Simulation summary

crystal, symmetry, system, functional, result, experimental value
PdP2, C2/c, -, r2SCAN+rVV10, formation energy from the elements -0.49 eV atom⁻¹, -
β-Li3N, P63/mmc, "temperature: 600, bands: hse06, doping: 21", "Boltzmann transport at a constant relaxation time (r2SCAN's bands fitted to HSE06's, with spin-orbit coupling)", "n-type PF_max (600 K, τ = 10 fs) 14.0 μW/(cm K²); (S²σ)_max for electron doping along the highest-PF axis (CRTA, τ = 10 fs, T = 600 K) 18.1 μW/(cm K²); peak σS² along the most favorable axis relative to σS² along the least favorable axis at equal n-type doping (600 K) 1.5; S (p-type, 10²¹ cm⁻³, 600 K, constant τ) 144 μV K⁻¹; m*_cond (p = 10²¹ cm⁻³, T = 600 K) 1.66 mₑ; hole complexity factor at 600 K and p = 10²¹ cm⁻³ 2.3", -
In2PdZnTe4, I-42m, -, r2SCAN, bulk modulus 47 GPa, -
Laves phase Bi2K, -, -, PBEsol, ρph(300 K) along the most conductive axis 26.85 micro-ohm cm; electrical resistivity anisotropy ratio (max/min) 1.00; phonon-limited electrical resistivity at 77 K from the Ziman formula 6.38 micro-ohm cm; temperature coefficient of the phonon-limited resistivity at 300 K 0.337 % per K; electron momentum relaxation time at 300 K (Drude model) 4.4 fs; PBEsol plasma energy 6.40 eV, -
Ga3NiLi2, P-3m1, -, r2SCAN, mean atomic volume 13.1 Å³ per atom, -
Al2CaO4, P21/m, -, DD-RSH-CAM, computed energy gap 8.80 eV, -
AlTb3, Pm-3m, -, anisotropic Eliashberg theory in r2SCAN, anisotropic Migdal–Eliashberg critical temperature Tc calculated with r²SCAN 4.5 K, -
AuZnCuSiTe4, I-4, "temperature: 300, bands: hse06, carriers: electrons, doping: 19", phonons at Γ and the response to a field (r2SCAN), static dielectric constant εs (AMSET input) 15.1; effective polar-optical-phonon (POP) energy 15 meV, -
Zn8Cu15GeS24, P3m1, -, r2SCAN, mean atomic volume 18.1 Å³ per atom, -
Nb5Ti2B, Cmcm, -, r2SCAN, mean atomic volume 16.1 Å³ per atom, -
Cu5Cs3O4, C2/m, -, r2SCAN, mean atomic volume 25.2 Å³ per atom, Cu5Cs3O4 (P21/c): volume 23.04 Å³/atom (diffraction)
V4TiC4, C2/m, spin-orbit: if heavy, r2SCAN, "ω_log (r2SCAN, with any SOC correction) 36.8 meV; λ⟨ω²⟩ (r2SCAN, with any SOC correction) 661 meV²", -